First-principles data

Calculations on Ag5S3 in I4/m with r2SCAN+rVV10 yield a cell volume per atom of 19.6 Å3/atom.
Calculations on Mn2Co4Ga in Amm2 with r2SCAN meta-GGA yield a cell volume per atom of 11.7 Å3/atom.
Calculations on orthorhombic SnSiO$_{4}$ in Pbcn, #60 with r2SCAN+rVV10 yield a cell volume per atom of 9.7 Å3/atom.
Calculations on trigonal Ru$_{2}$CuSn in P3, #143 with r2SCAN meta-GGA yield a cell volume per atom of 14.8 Å3/atom.
Calculations on triclinic ScAlTiO$_{5}$ in P-1, #2 with r2SCAN meta-GGA yield a cell volume per atom of 11.4 Å3/atom.
Calculations on trigonal SrYSnSb$_{3}$ in P-3m1, #164 with r2SCAN meta-GGA yield a cell volume per atom of 32.4 Å3/atom.
With r2SCAN meta-GGA, we obtain for orthorhombic ScGeBO$_{5}$ in Cmme, #67 a cell volume per atom of 10.2 Å3/atom.
Calculations on CuInAlTe4 in C2221 with r2SCAN+rVV10 yield a cell volume per atom of 31.4 Å3/atom.
Calculations on AgZrO3 in P-1 with r2SCAN meta-GGA yield a cell volume per atom of 14.0 Å3/atom.
Calculations on orthorhombic GeB$_{2}$Se$_{5}$ in C222$_{1}$, #20 with r2SCAN+rVV10 yield a cell volume per atom of 28.8 Å3/atom.
Calculations on cubic InW$_{4}$O$_{12}$ in Im-3m, #229 (no spin) with r2SCAN meta-GGA yield a cell volume per atom of 13.3 Å3/atom.
With r2SCAN+U, we obtain for Fe3Rh7O15 in P63/mcm a cell volume per atom of 11.1 Å3/atom.
Calculations on MgMn4Ge3 in P63/mmc with r2SCAN meta-GGA yield a cell volume per atom of 15.2 Å3/atom.
With r2SCAN+U, we obtain for Sr2CoGaO5 in Cc a cell volume per atom of 13.4 Å3/atom.
Experiment gives TiNi3 (P63/mmc) a volume of 11.67 Å³/atom (diffraction). With r2SCAN meta-GGA, we obtain for TiNi3 in R-3m a cell volume per atom of 11.4 Å3/atom.
Calculations on monoclinic Zr$_{2}$(CN$_{2}$)N$_{2}$ in P2$_{1}$/c, #14 with r2SCAN meta-GGA yield a cell volume per atom of 11.7 Å3/atom.
With r2SCAN meta-GGA, we obtain for WGaSi in C2 a cell volume per atom of 14.2 Å3/atom.
With r2SCAN+U+rVV10, we obtain for Sr4Mn2NCl9 in P-421m a cell volume per atom of 25.5 Å3/atom.
Calculations on trigonal Ni$_{4}$Al$_{2}$O$_{7}$ in P-3m1, #164 with r2SCAN+U+rVV10 yield a cell volume per atom of 9.7 Å3/atom.
With r2SCAN meta-GGA, we obtain for chalcopyrite MgSiN2 in I-42d a cell volume per atom of 10.5 Å3/atom.
Calculations on monoclinic GeBO$_{3}$ in C2, #5 with r2SCAN meta-GGA yield a cell volume per atom of 15.6 Å3/atom.
With r2SCAN meta-GGA, we obtain for MgB2C6 in Cmce a cell volume per atom of 9.7 Å3/atom.
Calculations on orthorhombic SrMo$_{2}$O$_{6}$ in Pnma, #62 with r2SCAN meta-GGA yield a cell volume per atom of 12.9 Å3/atom.
Calculations on rhombohedral Zr$_{7}$B$_{8}$N$_{3}$ in R3m, #160 with r2SCAN meta-GGA yield a cell volume per atom of 10.9 Å3/atom.